Q: What does PBEsol give for tetragonal CaMgSn2Al (I-4m2) (same cell size and shape as CaMgGa2Al)?
A: The near-Fermi-level density of states (DOS, window half-width ≈ 0.2 eV) is 0.385 states/eV per atom.

Q: What does HSE06 give for EuMnAlIn2 (P4/mmm) (remark: doubtful: it includes the strain energy of another functional's geometry)?
A: The E_form is 0.1 eV/atom.

Q: What does HSE06 give for rhombohedral Pb7S6Se (R-3)?
A: The computed minimum direct energy gap is 0.898 eV.

Q: What does PBEsol give for Mn2Fe3Co5 (P4/mmm) (at 12 GPa)?
A: The near-Fermi-level density of states (DOS, window half-width ≈ 0.2 eV) is 1.357 states/eV per atom, the electron spin polarization in an energy window around EF is 25.85 % and the largest on-site spin moment is 1.814 μB.

Q: What does HSE06+BSE give for monoclinic C2H6Zn (P2_1/c) (P = 2 GPa)?
A: The binding energy of the first direct exciton is 0.950 eV, the energy of the first bright exciton is 4.651 eV and the real part of the complex refractive index at 589 nm with excitonic effects is 1.986.

When C8H7BrO2 (P-1) is measured, the volume is 10.70 Å³/atom (173 K, diffraction).
Task: estimate the r2SCAN+D4 result for triclinic C8H7BrO2 (P-1).
Answer: volume 11 A^3/atom

In the lab, NbO (Pm-3m) shows a volume of 12.44 Å³/atom (diffraction).
Task: estimate the PBEsol result for cubic NbO (Pm-3m).
Answer: volume 12 A^3/atom

Task: estimate the LDA result for TaS2 (Pa-3).
Answer: near-Fermi-level density of states (DOS, window half-width ≈ 0.4 eV) 0.883 states/eV per atom

Q: What does PBEsol give for PdTa2O6 (P42/mnm)?
A: The volume is 12 A^3/atom.

Q: What does LDA give for tetragonal CClN (I4mm) (P = 3 GPa)?
A: The direction-averaged hole mass mh (harmonic mean) is 1.266 m_e.

Task: estimate the TM result for tetragonal SrCuMnGe2 (I-4m2) (uniaxially strained by +3% along [001]) (remark: doubtful: the cell isn't fully relaxed).
Answer: total magnetic moment per atom 0.7 μ_B/atom

Q: What does PET-MAD-S 1.6 (machine-learned potential) give for tetragonal Ti10Zn8AlGa (I4/mmm)?
A: The E_form is -0.3 eV/atom.

Task: estimate the HSE12s result for monoclinic Ca2SOCl2 (C2).
Answer: computed minimum direct energy gap 4.516 eV and direction-averaged hole mass mh (harmonic mean) 1.715 m_e

Measurements on CrPt3 (Cu3Au type, Pm-3m) find a saturation moment per atom of 0.545 μB (0 K, ordered state).
Q: What does MVS give for tetragonal CrPt3 (I4/mmm) (opposite spins on successive (100) layers)?
A: The total magnetic moment per atom is 0.0 μ_B/atom.

Task: estimate the HSE06 result for monoclinic K2PbCd2Te4 (C2/m) (uniaxially strained by -2% along [100]).
Answer: longest Pb–X distance (X = first-shell neighbor) 3.744 angstrom and mean transverse strain ε_trans 0.340 %

Task: estimate the AM05 result for orthorhombic In2AlSb3 (Imm2).
Answer: lowest Γ-point phonon frequency excluding acoustic modes (imaginary reported as negative) 44.21 1/cm